Q: What does LDA (VWN) give for a sheet of CdCl2-type CoCl2 (R-3m) (2 layers)?
A: The magnetic moment is 1.00 μB per atom.

Task: estimate the PBEsol result for YCu2Er (Fm-3m).
Answer: magnetic moment 0.62 μB per atom

Q: What does r2SCAN+rVV10 give for NiFe (11-20) (P-6m2) (d_slab = 7.4 Å)?
A: The magnetic moment is 1.84 μB per atom.

Task: estimate the optB88-vdW result for a (101)-oriented slab of dicobalt boride (around 8 angstroms thick, outermost boron swapped out for carbon).
Answer: magnetic moment 0.65 μB per atom

Task: estimate the PBEsol result for a (010)-oriented slab of TiRuO4 (thickness ≈ 13 Å, indexed as {110} in the underlying tetragonal cell).
Answer: magnetic moment 0.11 μB per atom

Q: What does PBE give for PtNi5 (100) (Cmmm) (d_slab = 3.6 Å)?
A: The magnetic moment is 0.69 μB per atom.

Task: estimate the PBE result for MnFeB2 (Pmc21).
Answer: magnetic moment 0.82 μB per atom
Experiment gives MnFeB2 (alloy, Pnma) a saturation moment per atom of 0.6816 μB (magnetometry).

Task: estimate the PBE result for a two-dimensional crystal of Fe2PCl (P4mm) (2-layer stack).
Answer: magnetic moment 1.10 μB per atom